Computed values

According to PBEsol, Ga$_3$NP$_2$ in P3m1 has a cell parameter a of 3.638 Å, a unit-cell parameter c of 8.946 Å, a density ρ of 4.617 g cm⁻³ and a mean nearest-neighbour distance of 2.153 Å.

In the lab, Ti (P6/mmm) at ambient pressure shows a = 4.598 Å. In the lab, Ti (α, hexagonal, P63/mmc) at ambient pressure shows a density of 4.5 g/cm³. According to PBEsol, omega-Ti (P = 6 GPa) has a cell parameter a of 4.434 Å, a unit-cell parameter c of 2.757 Å, a density ρ of 5.080 g cm⁻³, a mean nearest-neighbour distance of 2.626 Å, a smallest first-neighbour distance of titanium of 2.560 Å and a first-shell Ti bond distance (max.) of 2.907 Å.

Measurements on LiAg2Al (Fm-3m) find a = 6.316 Å (diffraction). At the PBEsol level, LiAg$_2$Al in Fm$\bar{3}$m shows a cell parameter a of 6.235 Å, a density ρ of 6.843 g cm⁻³ and a mean nearest-neighbour distance of 2.700 Å.

As measured, unstrained IrO2 (P42/mnm) has a density of 11.7 g/cm³. As measured, unstrained IrO2 (rutile, P42/mnm) has a = 4.49, c = 3.14 Å. According to PBEsol, IrO2 in P42/mnm (+1.2% biaxial strain in the (001) plane) has a cell parameter a of 4.525 Å, a unit-cell parameter c of 3.129 Å, a density ρ of 11.62 g cm⁻³, a mean nearest-neighbour distance of 1.967 Å, a smallest first-neighbour distance of iridium of 1.967 Å and a first-shell Ir bond distance (max.) of 1.992 Å.

Experiment gives unstrained SiO2 (amorphous, fused quartz fiber) a density of 2.2 g/cm³. Experiment gives unstrained SiO2 (β-cristobalite, I-42d) a = 5.07, c = 7.17 Å. According to r²SCAN, beta-cristobalite SiO$_2$ in I$\bar{4}$2d (-3% isotropic strain within the (001) plane) has a cell parameter a of 4.816 Å, a density ρ of 2.324 g cm⁻³, a mean nearest-neighbour distance of 1.613 Å, a smallest first-neighbour distance of silicon of 1.613 Å and a first-shell Si bond distance (max.) of 1.613 Å.

As measured, Mo3Al (A15, Pm-3n) at ambient pressure has a = 4.95 Å. As measured, Mo3Al (Pm-3n) at ambient pressure has a density of 8.619 g/cm³ (X-ray). At the PBEsol level, Cr3Si-type Mo$_3$Al (P = 12 GPa) shows a cell parameter a of 4.846 Å, a density ρ of 9.188 g cm⁻³, a mean nearest-neighbour distance of 2.494 Å, a smallest first-neighbour distance of molybdenum of 2.423 Å, a first-shell Mo bond distance (max.) of 2.968 Å and a volumetric change of -4.469 %.

When MoP (P-6m2) is measured, a = 3.23, c = 3.207 Å (WC type, hexagonal) and the density is 7.34 g/cm³ (hexagonal, 298 K). According to PBEsol, MoP in P-6m2 has a cell parameter a of 3.208 Å, a unit-cell parameter c of 3.171 Å, a density ρ of 7.458 g cm⁻³, a mean nearest-neighbour distance of 2.438 Å, a smallest first-neighbour distance of molybdenum of 2.438 Å and a first-shell Mo bond distance (max.) of 2.438 Å.

Experimentally, V (Im-3m) at ambient pressure has a density of 6.022 g/cm³ (single crystal, 293 K). Experimentally, V (bcc, Im-3m) at ambient pressure has a = 3.03 Å. At the PBEsol level, body-centered cubic V (P = 3 GPa) shows a cell parameter a of 2.945 Å, a density ρ of 6.622 g cm⁻³, a mean nearest-neighbour distance of 2.551 Å, a smallest first-neighbour distance of vanadium of 2.551 Å, a first-shell V bond distance (max.) of 2.551 Å and a volumetric change of -1.470 %.

Experimentally, CsCdBr3 (Pm-3m) has a = 5.33 Å (diffraction). Experimentally, CsCdBr3 (hexagonal, P63/mmc) has a density of 4.77 g/cm³. At the r²SCAN level, cubic CsCdBr$_3$ shows a cell parameter a of 5.545 Å, a density ρ of 4.724 g cm⁻³ and a mean nearest-neighbour distance of 3.002 Å.

As measured, CdS (F-43m) has a = 5.82 Å (zincblende, synthetic) and a density of 4.82 g/cm³ (cubic). At the PBEsol level, zinc-blende CdS in F$\bar{4}$3m shows a cell parameter a of 5.817 Å, a density ρ of 4.875 g cm⁻³, a mean nearest-neighbour distance of 2.519 Å, a smallest first-neighbour distance of sulfur of 2.519 Å and a first-shell S bond distance (max.) of 2.519 Å.

At the PBEsol level, B$_2$NP in P$\bar{4}$m2 shows a cell parameter a of 2.886 Å, a unit-cell parameter c of 4.134 Å, a density ρ of 3.212 g cm⁻³ and a mean nearest-neighbour distance of 1.728 Å.

Measurements on TaN (P-62m) find a = 5.191, c = 2.906 Å (ε, hexagonal) and a density of 13800 kg/m³ (ε, hexagonal). At the PBEsol level, epsilon-TaN in P$\bar{6}$2m shows a cell parameter a of 5.181 Å, a unit-cell parameter c of 2.894 Å, a density ρ of 14.44 g cm⁻³, a mean nearest-neighbour distance of 2.076 Å, a smallest first-neighbour distance of nitrogen of 2.037 Å and a first-shell N bond distance (max.) of 2.153 Å.

In the lab, Mg0.75Cd0.25 (P63/mmc) shows a = 6.26, c = 5.07 Å (DO19). According to r²SCAN, ordered Mg$_{0.75}$Cd$_{0.25}$ in P6$_3$/mmc has a cell parameter a of 6.246 Å, a unit-cell parameter c of 5.037 Å, a density ρ of 3.616 g cm⁻³, a mean nearest-neighbour distance of 3.089 Å and a mean interatomic distance between cadmium and its 12 nearest neighbouring atoms of 3.106 Å.

At the PBEsol level, SiGe in R-3m shows a cell parameter a of 3.921 Å, a unit-cell parameter c of 19.21 Å, a density ρ of 3.922 g cm⁻³ and a mean nearest-neighbour distance of 2.392 Å.

Experimentally, unstrained Li2Te (cF12, Fm-3m) has a = 6.51 Å. Experimentally, unstrained Li2Te (fluorite, Fm-3m) has a density of 3.39 g/cm³ (X-ray). According to PBEsol, antifluorite Li$_2$Te (+2.4% strain applied along the [111] axis) has a cell parameter a of 6.482 Å, a density ρ of 3.453 g cm⁻³, a mean nearest-neighbour distance of 2.795 Å, a smallest first-neighbour distance of lithium of 2.795 Å, a first-shell Li bond distance (max.) of 2.841 Å and a mean transverse strain ε$_{trans}$ of -0.426 %.

Experimentally, BaMg2Sb2 (Al2CaSi2 type, P-3m1) at ambient pressure has a density of 4.47 g/cm³ (X-ray density). Experimentally, BaMg2Sb2 (P-3m1) at ambient pressure has a = 4.77, c = 8.1 Å (diffraction). According to PBEsol, BaMg$_2$Sb$_2$ in P$\bar{3}$m1 (P = 3 GPa) has a cell parameter a of 4.664 Å, a unit-cell parameter c of 7.863 Å, a density ρ of 4.814 g cm⁻³, a mean nearest-neighbour distance of 2.946 Å, a smallest first-neighbour distance of barium of 3.392 Å and a first-shell Ba bond distance (max.) of 3.392 Å.

In the lab, KTaO3 (Pm-3m) shows a = 3.988 Å (cubic perovskite, X-ray diffraction) and a density of 7.013 g/cm³ (perovskite type, X-ray cell volume). At the r²SCAN level, KTaO3 in Pm-3m shows a cell parameter a of 3.996 Å, a density ρ of 6.976 g cm⁻³, a mean nearest-neighbour distance of 2.163 Å, a smallest first-neighbour distance of oxygen of 1.998 Å and a first-shell O bond distance (max.) of 1.998 Å.

When BN (P63mc) is measured, a = 2.55 Å (wurtzite, 300 K) and the density is 3.48 g/cm³ (wurtzite, 300 K). At the PBEsol level, wurtzite BN shows a cell parameter a of 2.542 Å, a unit-cell parameter c of 4.205 Å, a density ρ of 3.502 g cm⁻³ and a mean nearest-neighbour distance of 1.560 Å.

When LaH3 (Fm-3m) is measured, a = 5.604 Å (face-centred cubic) and the density is 5.36 g/cm³ (cubic, 298 K). At the r²SCAN level, cubic LaH$_3$ shows a cell parameter a of 5.564 Å, a density ρ of 5.472 g cm⁻³ and a mean nearest-neighbour distance of 2.409 Å.

Experiment gives CaS (Fm-3m) a = 5.695 Å (NaCl type, powder, 299 K, X-ray diffraction) and a density of 2.58 g/cm³ (oldhamite, specific gravity). At the PBEsol level, rock-salt CaS shows a cell parameter a of 5.639 Å, a density ρ of 2.672 g cm⁻³, a mean nearest-neighbour distance of 2.820 Å and a mean interatomic distance between sulfur and its 6 nearest neighbouring atoms of 2.820 Å.

In the lab, Sn (I41/amd) shows a = 5.82, c = 3.17 Å (white, tetragonal) and a density of 7.28 g/cm³ (body-centred tetragonal). According to PBEsol, beta-Sn in I41/amd has a cell parameter a of 5.829 Å, a unit-cell parameter c of 3.163 Å, a density ρ of 7.338 g cm⁻³ and a mean nearest-neighbour distance of 3.020 Å.

Experiment gives NaInSe2 (R-3m) a = 3.972, c = 20.89 Å (powder, X-ray diffraction). According to PBEsol, NaInSe2 in R-3m has a cell parameter a of 3.970 Å, a unit-cell parameter c of 20.91 Å, a density ρ of 5.161 g cm⁻³, a mean nearest-neighbour distance of 2.822 Å, a smallest first-neighbour distance of sodium of 3.008 Å and a first-shell Na bond distance (max.) of 3.008 Å.

According to r²SCAN, Al$_3$NP$_2$ in P3m1 has a cell parameter a of 3.609 Å, a unit-cell parameter c of 8.959 Å, a density ρ of 2.578 g cm⁻³, a mean nearest-neighbour distance of 2.129 Å, a smallest first-neighbour distance of nitrogen of 1.890 Å and a first-shell N bond distance (max.) of 2.145 Å.

Experiment gives unstrained Si (Si(IV), hexagonal hP4, P63/mmc) a = 3.8, c = 6.28 Å (293 K, metastable phase). Experiment gives unstrained Si (phase not stated) a density of 2.33 g/cm³ (p+ diffused layer). At the r²SCAN level, hexagonal diamond Si in P63/mmc (+1.5% uniaxial strain along [11-20]) shows a cell parameter a of 3.833 Å, a unit-cell parameter c of 6.325 Å, a density ρ of 2.297 g cm⁻³, a mean nearest-neighbour distance of 2.352 Å, a smallest first-neighbour distance of silicon of 2.352 Å and a first-shell Si bond distance (max.) of 2.371 Å.

When PdTe (NiAs type, P63/mmc) at ambient pressure is measured, a = 4.13, c = 5.66 Å (composition may deviate from nominal). When PdTe (kotulskite, nickeline type, P63/mmc) at ambient pressure is measured, the density is 9.18 g/cm³. According to PBEsol, NiAs-type PdTe (P = 2 GPa) has a cell parameter a of 4.136 Å, a unit-cell parameter c of 5.580 Å, a density ρ of 9.402 g cm⁻³, a mean nearest-neighbour distance of 2.766 Å, a smallest first-neighbour distance of tellurium of 2.766 Å and a first-shell Te bond distance (max.) of 2.766 Å.

When TiH2 (Fm-3m) is measured, a = 4.424 Å (δ (fcc), hydrogen-saturated, H/M = 2.0, XRD) and the density is 3.75 g/cm³ (fcc). According to PBEsol, δ-TiH$_2$ in Fm$\bar{3}$m has a cell parameter a of 4.376 Å, a density ρ of 3.955 g cm⁻³, a mean nearest-neighbour distance of 1.895 Å and a mean interatomic distance between titanium and its 8 nearest neighbouring atoms of 1.895 Å.

As measured, Pd2In3 (P-3m1) has a = 4.53, c = 5.5 Å (D5_13 type). At the PBEsol level, Pd2In3 in P-3m1 shows a cell parameter a of 4.527 Å, a unit-cell parameter c of 5.525 Å, a density ρ of 9.436 g cm⁻³ and a mean nearest-neighbour distance of 2.740 Å.

Measurements on PbSnS2 (teallite, Pnma) find a density of 6.4 g/cm³. At the PBEsol level, PbSnS$_2$ in R$\bar{3}$m shows a cell parameter a of 4.116 Å, a unit-cell parameter c of 20.17 Å, a density ρ of 6.563 g cm⁻³ and a mean nearest-neighbour distance of 2.894 Å.

In the lab, Na (Im-3m) shows a = 4.28 Å. At the PBEsol level, Na in Im-3m (started as bcc) (remark: doubtful) shows a cell parameter a of 4.140 Å, a mean nearest-neighbour distance of 3.586 Å and a min. NN distance for Na of 3.586 Å.

Experiment gives TiB2 (P6/mmm) a = 3.03 Å and a density of 4.53 g/cm³ (AlB2 type (C32), X-ray density). According to PBEsol, AlB2-type TiB2 in P6/mmm has a cell parameter a of 3.017 Å, a unit-cell parameter c of 3.185 Å, a density ρ of 4.595 g cm⁻³, a mean nearest-neighbour distance of 1.948 Å, a smallest first-neighbour distance of titanium of 2.360 Å and a first-shell Ti bond distance (max.) of 2.360 Å.

As measured, MgH2 (tetragonal, P42/mnm) at ambient pressure has a = 4.517, c = 3.02 Å and a density of 1.45 g/cm³ (298 K). At the PBEsol level, alpha-MgH2 in P42/mnm (at 5 GPa) shows a cell parameter a of 4.320 Å, a unit-cell parameter c of 2.959 Å, a density ρ of 1.583 g cm⁻³, a mean nearest-neighbour distance of 1.862 Å, a smallest first-neighbour distance of magnesium of 1.862 Å and a first-shell Mg bond distance (max.) of 1.900 Å.

In the lab, unstrained ZnS (wurtzite 2H, P63mc) shows a density of 4.09 g/cm³ (X-ray density). In the lab, unstrained ZnS (wurtzite, P63mc) shows a = 3.814, c = 6.258 Å (metastable phase, stable above 1020 C). At the PBEsol level, wurtzite ZnS (+0.8% isotropic strain within the (0001) plane) shows a cell parameter a of 3.811 Å, a unit-cell parameter c of 6.176 Å, a density ρ of 4.166 g cm⁻³, a mean nearest-neighbour distance of 2.326 Å, a smallest first-neighbour distance of zinc of 2.326 Å and a first-shell Zn bond distance (max.) of 2.329 Å.